Crystal & Space group & Case & Method & Result & expt. \\
\hline
LaSi2NbO8 & I-4 & - & DFT-PBEsol & ε(0) 25.0 & - \\
antifluorite lithium oxide & - & +4.5% uniaxial strain along [001] & r2SCAN+D4 & mean atomic volume 8.2 Å³ per atom & unstrained Li2O (Fm-3m): volume 8.19 Å³/atom (diffraction) \\